DFT results

* 2H-CaGe2, biaxial ε∥ = +3%, (0001) plane: DFT-PBEsol DOS near EF (about ±0.2 eV) 0.139 states/eV per atom, strain energy 14.35 meV per atom, avg. in-plane stress (+ = tension) 3.272 GPa
* In3Al3N4As2 (P3m1): LAK (remark: doubtful: it includes the strain energy of another functional's geometry) formation energy from the elements -0.39 eV per atom
* B2PN (P-4m2), biaxially strained by -2.4% in the (001) plane, cell otherwise fixed: PBE+D3 direction-averaged hole mass mh (harmonic mean) 0.248 mₑ, strain energy 17.81 meV per atom, avg. in-plane stress (+ = tension) -14.44 GPa
* InAlN2 (P3m1): PET-OMAD-S (machine-learned potential) stiffness matrix element C44 59.25 GPa
* Ga4PAsSb2 (I-4): DFT (LDA) calculated VBM–CBM gap 0.56 eV
* In2BN3 (Cmc21): PET-OMat-S+D3(BJ) (machine-learned potential) lowest ω_opt(Γ) (< 0 if imaginary) 105.9 cm⁻¹
* ZnSiN2 (P-6m2): PET-MAD-S 1.6 (machine-learned potential) cell volume per atom 11.9 Å3/atom
* Cs2NaLaCl6 (I4/mmm): HSE06@PBE calculated VBM–CBM gap 6.63 eV
* rock-salt AgBr, biaxial ε∥ = +0.5%, (111) plane: PW91 lowest ω_opt(Γ) (< 0 if imaginary) 69.09 cm⁻¹
* TlNbC2 (P63mc): MACE-MPA-0+D3(BJ) (machine-learned potential) stiffness matrix element C44 9.63 GPa, Voigt-Reuss-Hill Poisson ratio ν_VRH 0.361, longitudinal wave speed cL in a polycrystal 3.525 km/s, transverse elastic wave velocity in the polycrystal 1.644 km/s, Debye characteristic temperature from elastic data 218.6 K
* GaSc2BN4 (P3m1): PET-OMAD-S (machine-learned potential) formation energy from the elements -0.95 eV per atom
* Gd3CeO4 (Amm2): DFT-PBE maximum first-shell bond length around cerium 2.335 Å
* ZrS2 (P-3m1): DFT (LDA) (remark: without LO-TO splitting) highest Γ-point phonon frequency 334 cm⁻¹; vs measured: highest zone-centre phonon = 332.7 cm⁻¹ (1T trigonal (phase I), powder, Raman scattering)
* NaCl-type LuBi, +0.8% [111] uniaxial strain: DFT-PBEsol DOS near EF (about ±0.2 eV) 0.152 states/eV per atom, mean Fermi speed 7.590 10⁵ m/s, strain energy 0.340 meV per atom, uniaxial stress (+ tensile, − compressive) 0.503 GPa
* ordered Na1.5Li0.5O (Pn-3m): DFT (LDA) (remark: doubtful) direction-averaged hole mass mh (harmonic mean) 1.387 mₑ
* ordered W0.5Mo0.5Te2 (Cm), biaxial ε∥ = +2%, (100) plane: SCAN calculated VBM–CBM gap 0.78 eV